{"formula": "tetragonal Cs2SeI4", "sg": "I4/mmm", "case": "ε_biax = -3% in the (001) plane", "xc": "r²SCAN", "lattice constant a [Å]": 8.203, "lattice constant c [Å]": 10.60, "density [g/cm³]": 3.970, "mean distance to the nearest neighbour [Å]": 3.142, "shortest distance from Cs to its first shell of neighbours [Å]": 3.929, "longest distance from Cs to its first shell of neighbours [Å]": 3.929}
{"formula": "tetragonal NbNi2Al3", "sg": "P4/mmm", "xc": "PET-OMat-S (machine-learned potential)", "volume [Å³/atom]": 13.6}
{"formula": "CuTaSn", "sg": "P63/mmc", "xc": "r²SCAN", "volume [Å³/atom]": 16.8}
{"formula": "orthorhombic ordered Mg0.2Cd0.4Zn0.4Se", "sg": "Imm2", "xc": "PBEsol", "remark": "without LO-TO splitting", "top optical phonon [cm-1]": 316}
{"formula": "YNbO4", "sg": "P2/c", "case": "+1.2% uniaxial strain along [100]", "xc": "PBEsol", "volume [Å³/atom]": 12.1, "lab value": "unstrained YNbO4 (C2/c): volume 12.36 Å³/atom (diffraction)"}
{"formula": "Mg3CdO4", "sg": "Imm2", "xc": "PET-MAD-S 1.6+D3(BJ) (machine-learned potential)", "remark": "without LO-TO splitting", "top optical phonon [cm-1]": 618}
{"formula": "tetragonal AuInAg2", "sg": "P4/mmm", "case": "at the lattice parameters of AuInSn2", "xc": "r²SCAN", "remark": "doubtful", "mean Fermi velocity [10⁵ m/s]": 8.702}
{"formula": "K2TaNb5O16", "sg": "P1", "xc": "SevenNet-0 (machine-learned potential)", "shear modulus (Hill average) [GPa]": 44.01, "Young's modulus (Hill average) [GPa]": 111.8, "Poisson's ratio (Hill average)": 0.270, "longitudinal speed of sound in a polycrystal [km/s]": 5.323, "transverse speed of sound in a polycrystal [km/s]": 2.988, "elastic Debye temperature [K]": 413.2}
{"formula": "TiPtRhZn", "sg": "I-4m2", "xc": "PBEsol", "density of states within about 0.2 eV of the Fermi level [states/eV per atom]": 0.351, "mean Fermi velocity [10⁵ m/s]": 5.898, "shear modulus (Hill average) [GPa]": 87.25, "Young's modulus (Hill average) [GPa]": 230.8, "elastic constant C11 [GPa]": 286.1, "elastic constant C12 [GPa]": 179.1}
{"formula": "tetragonal PtRuCuAl", "sg": "P42/mmc", "case": "at the lattice parameters of PtAgCuAl", "xc": "r²SCAN", "density of states within about 0.2 eV of the Fermi level [states/eV per atom]": 1.254}
{"formula": "hexagonal BaO (barium oxide)", "sg": "P63/mmc", "xc": "r²SCAN", "lowest optical phonon at the zone centre (negative if imaginary) [cm⁻¹]": 78.11, "lattice thermal conductivity across the c axis at 300 K [W/(m K)]": 5.773, "lattice thermal conductivity along the c axis at 300 K [W/(m K)]": 8.856, "lab value": "BaO (Fm-3m): thermal conductivity 3 W/(m K) (ceramic, 298 K)"}
{"formula": "cubic LiTiPtTl", "sg": "F-43m", "xc": "r²SCAN", "energy of formation [eV/atom]": -0.52}
{"formula": "orthorhombic TiNiPd2", "sg": "F222", "xc": "PBEsol", "remark": "doubtful: it relaxed to a cell whose proportions differ from the given one's by over 8%", "volume [Å³/atom]": 13.5}
{"formula": "trigonal Cu2GaAl2", "sg": "P-3m1", "xc": "r²SCAN", "phonon-limited resistivity at 300 K [μΩ cm]": 8.6}
{"formula": "tetragonal ordered GaP0.25As0.5Sb0.25", "sg": "P-4m2", "xc": "r²SCAN", "mean electron mass [m_e]": 0.06}
{"formula": "hexagonal InGaSe3", "sg": "P63/mmc", "xc": "r²SCAN+D3(BJ)", "energy of formation [eV/atom]": -0.51}
{"formula": "tetragonal TiNb2Ru5Al2", "sg": "P4/mmm", "xc": "LDA", "volume [Å³/atom]": 14.1}
{"formula": "tetragonal ordered Fe3Sn0.5Ge0.5", "sg": "P4/mmm", "xc": "HSE06", "volume [Å³/atom]": 13.8}
{"formula": "trigonal TaTi5C4Si2", "sg": "P3m1", "xc": "SevenNet-l3i5 (machine-learned potential)", "lowest optical phonon at the zone centre (negative if imaginary) [cm⁻¹]": 63.15}
{"formula": "monoclinic ICl (iodine monochloride)", "sg": "P21/c", "xc": "rVV10", "energy of formation [eV/atom]": -0.53, "lab value": "formation enthalpy -35 kJ/mol (monoclinic)"}
{"formula": "tetragonal HgHfPd", "sg": "P4/nmm", "xc": "r²SCAN+SOC", "remark": "doubtful: it includes the strain energy of another functional's geometry", "energy of formation [eV/atom]": -0.42}
{"formula": "tetragonal In2BP3", "sg": "I-4m2", "case": "uniaxially strained by -1.5% along [001]", "xc": "PBEsol", "remark": "without LO-TO splitting", "top optical phonon [cm-1]": 602}
{"formula": "orthorhombic ordered Ga0.2In0.8N", "sg": "Imm2", "xc": "PET-OMat-S+D3(BJ) (machine-learned potential)", "lowest optical phonon at the zone centre (negative if imaginary) [cm⁻¹]": 78.76}
{"formula": "rhombohedral CdRhF6", "sg": "R-3", "xc": "LDA", "remark": "doubtful: it includes the strain energy of another functional's geometry", "energy of formation [eV/atom]": -1.89}
{"formula": "tetragonal ordered In0.25Ga0.5Al0.25Sb", "sg": "P-42m", "case": "ε_biax = -1% in the (001) plane", "xc": "r²SCAN", "energy relative to the unstrained cell [meV/atom]": 1.582, "mean in-plane stress, positive in tension [GPa]": -0.845}
{"formula": "monoclinic ordered Sc0.25Ga0.25Al0.5N", "sg": "P2/m", "xc": "PBEsol", "transverse speed of sound in a polycrystal [km/s]": 5.781, "elastic Debye temperature [K]": 905.0}
{"formula": "tetragonal CdZn2STe2", "sg": "I-4m2", "case": "uniaxially strained by -3% along [001]", "xc": "HSE06", "lowest optical phonon at the zone centre (negative if imaginary) [cm⁻¹]": 41.29}
{"formula": "orthorhombic NiAlGa", "sg": "Amm2", "xc": "PET-OMat-S (machine-learned potential)", "volume [Å³/atom]": 15.2}
{"formula": "In2TeS", "sg": "Pmn21", "xc": "PET-MAD-S 1.6 (machine-learned potential)", "remark": "doubtful: it relaxed to a cell whose proportions differ from the given one's by over 8%", "energy of formation [eV/atom]": -0.53}
{"formula": "tetragonal LiAgGa2Se4", "sg": "I-4", "xc": "SG4", "mean electron mass [m_e]": 0.14}
{"formula": "monoclinic PbBr3", "sg": "C2/m", "case": "+1.12% shear deformation between [100] and [010]", "xc": "HSE06", "computed band gap [eV]": 2.83}
{"formula": "B2 iron monosilicide", "case": "P = 6 GPa", "xc": "PET-OMAD-S (machine-learned potential)", "longitudinal speed of sound in a polycrystal [km/s]": 8.057, "transverse speed of sound in a polycrystal [km/s]": 4.450, "elastic Debye temperature [K]": 686.0, "lab value": "FeSi (epsilon, P213) at ambient pressure: Debye temperature 494 K (from Mössbauer f-factor, 300-850 K, Mössbauer spectroscopy)"}